Simulation summary

[DFT-r2SCAN] Tl2SrBaI6 [R3, #146]: computed Eg (direct) = 4.006 eV
[DFT-r2SCAN] AlCuSTe [P1, #1]: crystallographic density Dx = 4.585 g cm⁻³, avg. NN distance rNN = 2.362 Å, a = 6.888 Å, unit-cell edge length b = 6.897 Å, unit cell dimension c = 8.090 Å
[optB88-vdW] MoPd [R-3m] (remark: doubtful: it includes the strain energy of another functional's geometry): formation enthalpy = 0.09 eV/atom
[DFT-r2SCAN] cubic Laves phase Ir2Ca: lowest ω_opt(Γ) (< 0 if imaginary) = 62.00 cm-1
[DFT-PBEsol] RhV7 [I4/mmm, #139], -3% biaxial strain in the (001) plane: E_strained − E_unstrained = 28.61 meV per atom, mean in-plane stress (negative in compression) = -12.47 GPa
[DFT-HSE06] BiNa2Cs [R3m, #160]: mean atomic volume = 45.3 A^3/atom
[PET-OMat-S (machine-learned potential)] Ni3Fe [I4/mmm]: mean atomic volume = 11.0 A^3/atom [measured: Ni3Fe (Pm-3m): volume = 11.14 Å³/atom (diffraction)]
[DFT-HSE06] ZrRuCoMg [F-43m] (remark: doubtful: a missing or small moment may come from starting with too little spin, or none): average DOS within approximately ±0.2 eV of the Fermi level = 0.575 states/eV per atom, average Fermi velocity = 5.495 10⁵ m/s
[mBEEF] Nb5Te2 [I4/mmm, #139] (remark: doubtful: it includes the strain energy of another functional's geometry): formation enthalpy = -0.25 eV/atom
[DFT-HSE06] HfSc5N5 [C2/m, #12], at 6 GPa: mean atomic volume = 12.1 A^3/atom
[PBEsol+SOC] RuCrTa2 [Fm-3m, #225]: average DOS within approximately ±0.2 eV of the Fermi level = 0.297 states/eV per atom, average Fermi velocity = 3.990 10⁵ m/s
[r²SCAN+rVV10] CrW2Se4Te2 [P3m1, #156], at 4 GPa: mean atomic volume = 20.8 A^3/atom
[DFT-PBEsol] Sr2TiPtO6 [P4/mbm]: mean atomic volume = 12.0 A^3/atom
[DFT-HSE06] MgNa2H4 [I4/mmm, #139]: computed E_gap = 4.52 eV
[BLYP] Sn2AlCo2 [P-3m1, #164], -1% biaxial strain in the (10-10) plane: average DOS within approximately ±0.2 eV of the Fermi level = 0.473 states/eV per atom, E_strained − E_unstrained = 1.658 meV per atom, mean in-plane stress (negative in compression) = -1.500 GPa
[PET-OMat-S (machine-learned potential)] SrN6 [Fddd, #70]: incompressibility = 36 GPa [measured: bulk modulus = 49.1 GPa]
[DFT-HSE06] Al5N3PAs [R3m, #160], at 10 GPa: computed E_gap = 0.00 eV
[DFT-HSE06] Bi2ThLi2 [P-3m1, #164], at 2 GPa: electron effective mass = 0.31 mₑ
[DFT-r2SCAN] Mn4WNb [P-3m1, #164], +3% biaxial strain in the (0001) plane: E_strained − E_unstrained = 31.19 meV per atom, mean in-plane stress (negative in compression) = 13.06 GPa
[DFT-PBEsol] Cu5TiAs [P4/mmm, #123], on the lattice of TiNi5As: computed E_gap = 0.00 eV
[DFT-PBEsol] AlFeOsTi [F-43m, #216]: mean atomic volume = 13.1 A^3/atom
[DFT-HSE06] WTl3O3F3 [R3, #146], at 2 GPa: a = 6.484 Å, unit cell dimension c = 15.01 Å, crystallographic density Dx = 8.223 g cm⁻³, avg. NN distance rNN = 2.161 Å, minimum first-shell distance around Tl = 2.705 Å, longest Tl bond length in the first coordination shell = 3.057 Å
[rev-vdW-DF2] AgNCO [Pm]: computed Eg (direct) = 1.666 eV
[DFT-PBEsol] TiTa2Mo5 [I4/mmm]: average DOS within approximately ±0.2 eV of the Fermi level = 0.741 states/eV per atom
[SCAN+rVV10] SnNa2Cl4 [Cmmm, #65] (remark: doubtful): electron effective mass = 0.67 mₑ
[LAK] WTiSiC3 [P3m1]: mean atomic volume = 12.4 A^3/atom
[DFT-r2SCAN] ZnLi2GeS4 [Ama2, #40] (remark: doubtful): electron effective mass = 0.36 mₑ
[DFT-HSE06] Ti2ZrHfO8 [Cm, #8]: computed E_gap = 4.28 eV
[r²SCAN+rVV10] Sn4PtS8Se2 [P3m1, #156]: electron effective mass = 0.56 mₑ
[DFT-HSE06] Li2MgBr4 [Cmmm], +1.6% uniaxial strain along [010]: computed E_gap = 5.83 eV
[DFT-r2SCAN] CaRuFeP2 [I-4m2]: crystallographic density Dx = 5.603 g cm⁻³, avg. NN distance rNN = 2.427 Å, a = 3.929 Å, unit cell dimension c = 9.940 Å, Ca-site bond length averaged over the 16 nearest neighbours = 3.133 Å
[DFT-r2SCAN] MgSnSe2 [P4/nmm]: median photon energy hν for optical transitions = 2.272 eV